Computed values

Compound	Space group	Functional	Remark	Volume [Å³ per atom]	experiment
monoclinic Nb3Y2C4	#12	DFT-PBEsol	-	13.8	-
Mg4PdPtCu6	R-3m	DFT-PBEsol	-	14.5	-
orthorhombic CaBaGe	#62	WC	-	32.4	-
trigonal Zr6CN2	#162	DFT-PBEsol	-	16.2	-
monoclinic AlAuAg7GeSb	#8	DFT-HSE06	-	18.1	-
monoclinic ZnY2Si	#12	DFT-PBEsol	-	21.1	-
rhombohedral AgCu3Zn4	#166	optPBE-vdW	-	14.2	-
hexagonal CuCaSb	#194	DFT-r2SCAN	-	23.4	volume 23.29 Å³/atom (diffraction)
monoclinic ZnPb3STe2Se	#6	WC	-	29.3	-
Nb3Mo2CrC6	C2/m	DFT-HSE06	-	10.8	-
Ti3VC2Sb2	P3m1	DFT-PBEsol	-	14.2	-
Rh2O3(II)-type Fe2O3	Pbcn	DFT-PBEsol	doubtful	8.2	Fe2O3 (R-3c): volume 10.04 Å³/atom (diffraction)